DFT results

InB5N6 [P3m1] / r2SCAN+D3(BJ)-ATM+SOC / volume 11 Å³ per atom
HfN [P63mc] / RPBE / density of states within about 0.2 eV of the Fermi level 0.721 states/eV per atom / mean Fermi velocity 3.761 10⁵ m/s
AuIn2Sn2 [I4mm] / DFT-PBEsol / volume 24 Å³ per atom
InGa6AlN8 [Cm], -3% uniaxial strain along [100] / DFT-PBEsol / hole mass (harmonic mean over directions) 0.502 m_e / energy relative to the unstrained cell 10.01 meV/atom / uniaxial stress, positive in tension -8.897 GPa
Rh [Fm-3m] / DFT-PBE / bulk modulus 258 GPa [observed: bulk modulus = 282 GPa (fcc)]
CSi3 [P-4m2] / DFT (LDA) / volume 14 Å³ per atom
delta′-niobium nitride [P6_3/mmc], at 10 GPa / vdW-DF-cx / volume 10 Å³ per atom [observed: NbN (P63/mmc) at ambient pressure: volume = 10.55 Å³/atom (diffraction)]
6H-silicon carbide, (11-20)-plane biaxial strain: +1.2% / GFN1-xTB (tight binding) / mean electron mass 0.60 electron masses [observed: unstrained SiC (6H, P63mc): electron mass = 0.69 m_e]